Calculated properties

When the gas-phase dissociative ionization e⁻ + CH2=CMeCOOMe → CH3C(CH2)CO⁺ + OCH3 + 2 e⁻ (parent molecule: methyl methacrylate) is calculated with B2GP-PLYP-D3(BJ)//ωB97X-D3(BJ) (remark: this method's mean absolute error is over its lab check's limit), the thermochemical threshold energy at 0 K is 10.78 eV.
We ran ωB97X-D3(BJ) on gaseous Mo(C6H6)⁻ (doublet, anion of: (benzene)molybdenum) and found that its Mo-C distance (center to ligand) is 2.173 Å.
When an O atom (bonded to 2 In, 1 Ga and 1 Zn at 1.86 to 2.35 Å) in amorphous phase of In-Ga-Zn-O with 2:1:3 cation stoichiometry (defect-free, quenched sample 1) is calculated with HSE06 on r2SCAN geometries (remark: such values missed their lab check; a learned potential made the glass), the quadrupole coupling C_Q of ¹⁷O is -3.46 MHz.
We ran hybrid DFT (HSE06) on substitutional N on the O site in amorphous In-Zn-O (In:Zn = 5:1) (at an O site originally bonded to In at 2.04 Å, In at 2.07 Å, In at 2.11 Å) (remark: a learned potential made the glass; not checked against measurements, and a related check on crystals missed; a single hole may be bound too weakly; one site in one model) and found that its effective correlation energy U is 0.04 eV.
When a N-for-O substitution paired with a N-for-O substitution in sapphire (Al₂O₃) (charge +1, spin 1/2, about C1 symmetry, nucleus: Al with 5 O at 1.85 to 1.97 Å and 1 N at 2.04 Å, 2.04 Å from the atom with the most spin) is calculated with hybrid DFT (HSE06) (remark: the isotropic part lacks core polarization), the isotropic ²⁷Al hyperfine coupling a is -9.56 MHz and the axial ²⁷Al hyperfine coupling b (A∥ = a + 2b) is 1.59 MHz.
When gaseous CF2=CFCH=CH2⁻ (doublet, anion of: 1,1,2-trifluoro-1,3-butadiene) is calculated with ωB97X-D3(BJ), the Hirshfeld charge on the CH2 group is -0.25 e, the Hirshfeld charge on the CH group is -0.12 e, the Hirshfeld charge on each C atom that bears no H is -0.10 e, the least positive Hirshfeld charge on one F atom is -0.17 e, the most positive Hirshfeld charge on one F atom is -0.12 e and the Hirshfeld spin population on the CH2 group is 0.31.
When Pca2₁ ZrO₂ with 6.25% Sc on cation sites and 3.12% F on anion sites (stress-free, one quasi-random Zr30Sc2O62F2 cell) is calculated with r2SCAN+rVV10 (remark: not checked against measurements), the mean optical permittivity is 4.97.
When an In atom (bonded to 5 O; 3.39 Å from the defect) at an O vacancy holding one H (charge +1; as H on metal; the missing O was bonded to 2 In and 2 Ga; nearest metals Ga at 2.1 Å, In at 2.2 Å, In at 2.2 Å, Ga at 2.4 Å and In at 3.5 Å) in amorphous phase of In-Ga-Zn-O with 3:2:1 cation stoichiometry is calculated with DFT (r2SCAN) (remark: not checked against measurements; a learned potential made the glass; without the cell's charged background, about 0.2 eV higher per unit of positive charge; with the core hole its sign may differ), the initial-state In 1s binding-energy shift (relative to its element's mean in the defect-free film) is -0.09 eV and the initial-state In 1s binding-energy shift (relative to the same atom without the defect) is 0.15 eV.
When F at a vacancy trap on the Os sublattice of OsAl (space group Pm3̄m, cubic) is calculated with RPBE on rescaled r2SCAN geometries (remark: not checked against measurements), the log10 of the vacancies per host atom needed to trap half of the F (100 °C) is -43.8, the log10 of the vacancies per host atom needed to trap half of the F (400 °C) is -24.8 and the log10 of the vacancies per host atom needed to trap half of the F (800 °C) is -15.9.
When an O atom (bonded to 1 In and 2 Zn; 3.31 Å from the defect) at an O vacancy holding one H (charge -1; as H on metal; the missing O was bonded to 2 In and 2 Zn; nearest metals Zn at 1.8 Å, Zn at 1.9 Å, In at 2.1 Å, In at 2.5 Å and Zn at 3.6 Å) in amorphous phase of In-Ga-Zn-O with 4:2:3 cation stoichiometry is calculated with DFT (r2SCAN) (remark: not checked against measurements; a learned potential made the glass; it may ionize in a larger cell; metals trap two of the electrons, and in HSE06 such forms are almost never as stable as charge +1; without the cell's charged background, about 0.2 eV higher per unit of positive charge; with the core hole its sign may differ), the initial-state O 1s binding-energy shift (relative to its element's mean in the defect-free film) is -0.62 eV and the initial-state O 1s binding-energy shift (relative to the same atom without the defect) is -0.18 eV.
We ran DFT (PBEsol) on CrB-type ZrSi (axes c < a < b) and found that its lattice constant a is 3.732 Å, its lattice constant b is 9.880 Å and its lattice constant c is 3.742 Å. Experiment gives it a = 3.752, b = 9.9, c = 3.749 Å (powder, Debye-Scherrer X-ray diffraction, on the paper's own axes).
We ran r2SCAN+rVV10 on N₂H₄ on pristine freestanding graphene (coverage 0.77 per nm², intact) and found that its shortest nonbonded distance from adsorbate H to surface C is 2.73 Å, its largest change in N-H bond length on adsorption is 0.002 Å and its largest change in N-N bond length on adsorption is 0.000 Å.
When a near-interface Si vacancy in SiO₂/Si₀.₇₅Ge₀.₂₅(001) with the Si₀.₇₅Ge₀.₂₅ strained to match Si (8.9 Å into the Si0.75Ge0.25 from interface 2, at a site bonded to 1 Ge + 3 Si) is calculated with hybrid DFT (HSE06) (remark: one site in one model; a nearby site is lower; a lower state of another sort isn't counted; not converged with the cell's size; this method missed its lab check), the transition level above valence band of amorphous SiO2 (-1/-2) is 5.01 eV and the transition level below conduction band of amorphous SiO2 (-1/-2) is 2.46 eV.
We ran HSE06 (partly with r2SCAN force constants) + T-matrix and Boltzmann transport on a Ga-for-Si substitution in zinc blende SiC (charge -1, no free-carrier scattering, 1e20 defects/cm³) (remark: the same calculation in r2SCAN missed its lab check on dopants that give free carriers; the defect's scattering is probably a little low) and found that its mean phonon-defect scattering rate from the force-constant change alone (2 THz) is 0.0095 ns⁻¹, its mean phonon-defect scattering rate from the force-constant change alone (3 THz) is 0.049 ns⁻¹, its mean phonon-defect scattering rate from the force-constant change alone (4 THz) is 0.19 ns⁻¹, its mean phonon-defect scattering rate from the force-constant change alone (6 THz) is 2.5 ns⁻¹, its mean phonon-defect scattering rate from the force-constant change alone (8 THz) is 25 ns⁻¹ and its mean phonon-defect scattering rate from the force-constant change alone (12 THz) is 29 ns⁻¹.
When the reaction Si-H* + ZnEt2 → Si-ZnEt* + C2H6 (ligand exchange on a hydrogen-ended surface) on dimerized Si₀.₅Ge₀.₅(100)-2×1 with one H adsorbed at each end of every dimer (1.22 nm² cell) is calculated with ωB97M-V//r2SCAN+rVV10 (remark: not checked against measurements; one random arrangement of the alloy), the adsorption energy before reaction (negative if bound) is -0.59 eV, the reaction energy (from the separated reactants to the separated products) is -1.07 eV, the reaction energy (from the separated reactants to the adsorbed products, before desorption) is -1.36 eV and the desorption energy of the gaseous product is 0.29 eV.
We ran DFT (PBEsol) on alpha-HfSb₂ (r2SCAN structure, axes c < a < b) and found that its mean Fermi velocity is 3.88 ×10⁵ m/s.
When gaseous SeH(SiH3)⁻ (doublet, anion of: hydrido(silyl)selenium) is calculated with ωB97X-D3(BJ) (remark: the ion is at best metastable), the zero-point energy is 0.793 eV, the lowest harmonic wavenumber is 152 cm-1 and the highest harmonic wavenumber is 2470 cm-1.
When NH2 adsorbed on bare Pd(111) (coverage 0.95 per nm², intact) is calculated with r2SCAN+rVV10 (remark: this method missed its lab check), the adsorption energy (negative if bound) is -2.63 eV.
We ran rev-vdW-DF2 on AlB2-type TaB₂ and found that its shortest B-B distance is 1.785 Å, its shortest B-Ta distance is 2.437 Å and its shortest Ta-Ta distance is 3.092 Å.
We ran DFT (r2SCAN) on a freestanding 3-nm-thick (100)-oriented thin film of NiAl (space group Pm3̄m, cubic) (21 atomic layers, both faces Al-terminated, 300 K, current along [010], by projection on atomic spheres) and found that its share of the ballistic conductance (layer 1 from the top, Al) is 1.4 %, its share of the ballistic conductance (layer 2 from the top, Ni) is 8.4 %, its share of the ballistic conductance (layer 3 from the top, Al) is 0.7 %, its share of the ballistic conductance (layer 4 from the top, Ni) is 8.1 %, its share of the ballistic conductance (layer 5 from the top, Al) is 0.8 % and its share of the ballistic conductance (layer 6 from the top, Ni) is 9.3 %.
We ran PBEsol on r2SCAN geometries on Ti₂AlC (space group P6₃/mmc, hexagonal) and found that its energy of formation (against diamond) is -0.77 eV/atom.
We ran hybrid DFT (HSE06) on interstitial B in ferroelectric LiTaO₃ (with the pure elements as reservoirs) (remark: a lower state may be missing; not checked against measurements) and found that its formation energy with Fermi level in mid gap is -2.85 eV, its most stable charge with Fermi level in mid gap is 3 e, its formation energy with Fermi level at valence band top (charge +3) is -11.08 eV, its formation energy with Fermi level at valence band top (charge +1) is -1.51 eV and its formation energy with Fermi level at valence band top (charge -1) is 8.66 eV.
We ran transition-state theory on rev-vdW-DF2//r2SCAN+rVV10 on the reaction PH3(g) → PH2* + H* (dissociative adsorption) at the two atoms of one dimer (bare Si and bare Si) on clean Si0.75Ge0.25(001)-2×1, strained to the lattice of Si (−1.0%) (2.36 nm² cell) (remark: r2SCAN+rVV10 missed its lab check on barriers; one random arrangement of the alloy) and found that its log10 of the rate constant of crossing the barrier in s⁻¹ (from the adsorbed state, 800 °C) is 8.9 and its log10 of the rate constant of crossing the barrier in s⁻¹ (from the adsorbed state, 1000 °C) is 9.5.
When an O atom (neighbours Ga at 1.95 Å (which has 5 O), In at 2.11 Å (6 O), In at 2.16 Å (6 O)) in amorphous In-Ga oxide (In:Ga = 1:1) (defect-free, quenched sample 4, 1 eV broadening, energy scale calibrated to ZnO's measured peak) is calculated with r2SCAN with half a core hole (remark: such values missed their lab check; a learned potential made the glass), the onset of the O K-edge absorption (where the cross-section reaches 0.25 Mb) is 531.46 eV, the centroid of the O K-edge absorption (over 528 to 548 eV) is 538.53 eV, the peak energy of the O K-edge absorption (1st of 2 peaks) is 533.8 eV and the peak energy of the O K-edge absorption (2nd of 2 peaks) is 539.2 eV.
When the gas-phase reaction NiCl2(thf) → NiCl2 + THF (thf: tetrahydrofuran) is calculated with CCSD(T)//PBE0-D3(BJ) (remark: the program warned about an electronic state), the bond dissociation enthalpy at 298 K is 123.5 kJ/mol.
When the elementary step *NH → *H + *N on the Si/Ti-terminated (0001) surface of Ti₅Si₃ is calculated with rev-vdW-DF2 (remark: the program warned about an electronic state), the N-H distance in the transition state (breaking bond) is 1.37 Å, the magnitude of the transition state's imaginary frequency (rigid slab) is 1342 cm-1 and the zero-point correction to the forward barrier is -0.13 eV.
When the dissociation of GeF₃(OH) into GeF₂(OH) and F in the gas phase is calculated with ωB97M-V//ωB97X-D3(BJ) (remark: not checked against measurements), the bond dissociation energy at 0 K is 5.28 eV.
We ran HSE06 on r2SCAN geometries on an O atom (neighbours Ga at 1.82 Å (which has 3 O), Ga at 1.93 Å (5 O), Ga at 1.96 Å (6 O); 3.02 Å from the defect) at an O vacancy (charge +1; the missing O was bonded to 2 Ga; nearest metals Ga at 1.8 Å, Ga at 1.9 Å, Ga at 2.6 Å, Ga at 3.6 Å and Ga at 3.6 Å) in amorphous form of Ga₂O₃ (remark: not checked against measurements; a learned potential made the glass; the structure isn't a minimum in HSE06; this form is never the stable one in HSE06) and found that its isotropic ¹⁷O hyperfine coupling is -34.1 MHz, its principal ¹⁷O hyperfine value (smallest in size) is -13.6 MHz, its principal ¹⁷O hyperfine value (middle in size) is -14.2 MHz and its principal ¹⁷O hyperfine value (largest in size) is -74.6 MHz.
We ran LAK on r2SCAN geometries on an O atom (bonded to 2 In and 2 Zn; 2.87 Å from the defect) at an O vacancy holding two H (charge 0; as two H on metals; the missing O was bonded to 2 In and 2 Zn; nearest metals Zn at 2.0 Å, In at 2.1 Å, In at 2.2 Å, Zn at 2.5 Å and Zn at 3.4 Å) in amorphous phase of In-Ga-Zn-O with 2:1:1 cation stoichiometry (remark: such values missed their lab check; a learned potential made the glass) and found that its quadrupole coupling C_Q of ¹⁷O is -1.66 MHz.
We ran DFT (r2SCAN) on a Zn atom (bonded to 4 O; 3.44 Å from the defect) at an O vacancy (charge +2; the missing O was bonded to 2 In and 1 Ga; nearest metals In at 2.5 Å, In at 2.6 Å, Ga at 2.6 Å, Ga at 3.2 Å and Zn at 3.2 Å) in a-InGaZnO₄ (cooling rate 3 K/ps) (remark: such values missed their lab check; a learned potential made the glass) and found that its quadrupole coupling C_Q of ⁶⁷Zn is 20.3 MHz and its field-gradient asymmetry η is 0.76.
When the gas-phase dissociation PH2Et → PH2 + C2H5 is calculated with CCSD(T)//ωB97X-D3(BJ) (remark: not checked against measurements), the bond dissociation energy at 0 K is 2.92 eV.
When polar orthorhombic ZrO₂ (space group 29) with cation-site Gd at 6.25% and compensating O vacancies on 1.56% of the O sublattice ((001) film at +2% biaxial strain, one quasi-random Zr30Gd2O63 cell, lowest unconstrained path found for polarization reversal in 32 formula units) is calculated with DFT (PBEsol) (remark: not checked against measurements; the path passes a structure below both polar states), the switching barrier is 10.1 meV per formula unit.